## SrCu2SiS4 [I-42m]
SG4 results
average electron effective mass: 0.25 m_0

## BiSb3Se4Te2 [Cm], sheet, 3 layers
PET-OMat-S+D3(BJ) (machine-learned potential) results
cleavage energy Ecl: 0.38 J m⁻²

## ScPd4Ga2Al [R-3m]
GGA-PBEsol results
remark: without LO-TO splitting
highest optical phonon frequency at Γ: 316 1/cm

## HfTiNb2Co2Si4 [Cm]
HSE06 hybrid DFT results
calculated VBM–CBM gap: 0.00 eV

## full-Heusler HfNi2Sn [Fm-3m], Sc substituting for Hf, 1 in 8
MS0 results
remark: doubtful: it includes the strain energy of another functional's geometry
energy of substitution: -0.26 eV

## TiAl3-type Pd3In [I4/mmm]
HSE06 hybrid DFT results
density of states N(E) averaged over approximately EF ± 0.4 eV: 0.282 states/eV per atom

## Y2Te3 [Fddd], (100) surface, 8.6 Å film
r2SCAN meta-GGA results
ionization energy: 5.20 eV

## V3Co13 [Amm2], neutral interstitial hydrogen, 32-atom cell
GGA-PBEsol results
remark: doubtful
maximum host-atom displacement: 0.095 Å

## LaYO3 [R-3]
r2SCAN meta-GGA results
C44: 48.47 GPa
Poisson's ratio (Hill): 0.327
aggregate compressional wave velocity VP: 5.787 km s⁻¹
speed of sound (shear waves, polycrystal): 2.935 km s⁻¹
Debye temperature from elastic constants: 388.5 K

## Ag4Hg2Sn2Se3STe4 [Cm]
PET-OMAD-S (machine-learned potential) results
cell volume per atom: 29.6 Å³/atom

## CoAgCu2 [R3m], (11-20) slab, 5.2 Å film
EAM (force field) results
E_surf: 1.48 J m⁻²

## Sr4Pd8Bi3Sb [Fmm2]
BEEF-vdW results
remark: doubtful: it includes the strain energy of another functional's geometry
formation energy per atom: -0.63 eV atom⁻¹

## CsLiSnCl6 [P312]
HSE06 hybrid DFT results
formation energy per atom: -1.50 eV atom⁻¹

## Hf4Fe [I4/m], (1 0 0) slab, 3.8 Å film
r2SCAN+rVV10 results
net magnetic moment μ: 0.29 μ_B/atom

## Ba3AlO5 [I4/mcm], cadmium-on-aluminum substitution, 1 in 8
vdW-DF2 results
density of states N(E) averaged over approximately EF ± 0.4 eV: 0.978 states/eV per atom

## Hf2TaC2N [P3m1], neutral nitrogen-on-carbon antisite defect (next to 3 Hf and 3 Ta), 54-atom cell
r2SCAN meta-GGA results
average nearest-neighbor outward relaxation at the defect site: 0.052 Å
maximum host-atom displacement: 0.092 Å

## Pu [Fddd], (0 1 0) slab, 12.4 Å film
r2SCAN+SOC results
remark: doubtful: it includes the strain energy of another functional's geometry
E_surf: 1.92 J m⁻²

## Sr2Ag3AlSn4 [P-4m2], neutral tin vacancy (site 3 of 3), 30-atom cell, from the pure elements
PET-OMat-S (machine-learned potential) results
E_form: 1.24 eV

## Mn3Ga2Al2 [C2/m]
SevenNet-l3i5 (machine-learned potential) results
lowest optical phonon frequency at Γ (imaginary shown as negative): 117.8 1/cm

## beta-As2Te3 [R-3m], sheet, 1 layer
HISS+SOC results
average electron effective mass: 0.10 m_0

## MnFe2Pt [I4/mmm]
GGA-PBEsol results
remark: not the ground state
net magnetic moment μ: 2.16 μ_B/atom

## VCr3 [Cmcm], neutral vanadium vacancy, 32-atom cell, V-rich
r2SCAN+rVV10 results
E_form: 4.18 eV

## A15-type V3Ge
PET-OMat-S (machine-learned potential) results
cell volume per atom: 13.5 Å³/atom
observed: volume = 13.69 Å³/atom (diffraction)

## In2AlTe4 [I-42m], (1 0 1) slab, 11.3 Å film
r2SCAN meta-GGA results
CBM depth below vacuum: 4.74 eV